Simulation summary

Formula; Symmetry; Functional; Remark; Theoretical band gap [eV]; measured
CaPbO3; Pnma; r²SCAN; -; 1.22; -
Nb2 O11 U2; C2/m; r²SCAN; -; 1.17; -
Cu3 Na1 Se4 Ti1; P-43m; DD-r²SCANH with spin-orbit coupling; -; 2.61; -
P1 Pt5 Ti1; P4/mmm; r²SCAN; -; 0.00; -
Ca2P2S6; P21/c; HSE; -; 4.19; -
B1 P1 S2 Se2; P-4; GW (G0W0 from r²SCAN); -; 2.96; -
2H-GaP; -; DD-r²SCANH with spin-orbit coupling; -; 2.28; GaP (wurtzite, P63mc): band gap 2.13 eV (nanostructure, 4 K)
Cs2Cu4O3; C2/m; r²SCAN+rVV10; -; 1.22; -
Al1 Se4 Tl3; I-42m; HSE; -; 1.20; -
Cd4SiTe6; Cc; HSE; -; 1.11; -
rock-salt BaO; Fm-3m; an optimally tuned hybrid with spin-orbit coupling; -; 3.97; band gap 4.0 eV (rocksalt)
EuMg2Sb2; P-3m1; r²SCAN+rVV10; -; 0.12; -
Ag1 Po2 Y1; P-421m; HSE; -; 0.96; -
NaYS2; R-3m; HSE; -; 3.23; NaYS2 (R-3m): band gap 4.01 eV (doped, band edge in photoluminescence excitation)
CuPN2; R-3m; HSE; -; 1.60; -
Ge1 Ni4 Sm1; Cmmm; r²SCAN; 4f levels left out; 0.00; -
Ba1 O6 Pb1 Ti2; Amm2; r²SCAN+rVV10; -; 2.12; -
Br1 Cd1 Cl1; P3m1; HSE; -; 4.20; -
antiperovskite Mg3AsN; Pm-3m; HSE; -; 2.31; -
B1 Si1 W2; Cmcm; r²SCAN; -; 0.00; -
Li3La2P3; R-3m; r²SCAN; -; 0.51; -
Ba1 Hf1 N2; P4/nmm; GGA-PBEsol; -; 1.11; band gap 2.17 eV (polycrystal, optical absorption edge)
Ca1 Cl6 La1 Na1; P3; HSE; -; 6.07; -
K3VMo3O13·2H2O; C2/m; HSE; -; 4.46; -